Computed values

At the B3LYP level, Li2WO3(TeO3) (P21/c) shows a theoretical lowest direct bandgap of 5.34 eV.

According to r2SCAN0, kotoite-type Ni3(BO3)2 has a theoretical lowest direct bandgap of 6.90 eV.

At the B3LYP level, Na2SO4-V shows a theoretical lowest direct bandgap of 7.19 eV.

As measured, CuAlTe2 (I-42d) has a band gap of 2.06 eV. At the r2SCAN0 level, chalcopyrite CuAlTe2 (geometry: r2SCAN-rVV10) shows a theoretical lowest direct bandgap of 3.14 eV.